Crystal  Space group  System  Method  Result  lab value
Ge2S3  R-3  -1% uniaxial strain along [0001]  r²SCAN+rVV10  mean transverse strain 0.120 %  -
orthorhombic RuB$_2$  -  (010) biaxial strain, ε = +1%  DFT (PBEsol)  volume 9.0 Å³/atom  unstrained RuB2 (Pmmn): volume 8.97 Å³/atom (diffraction)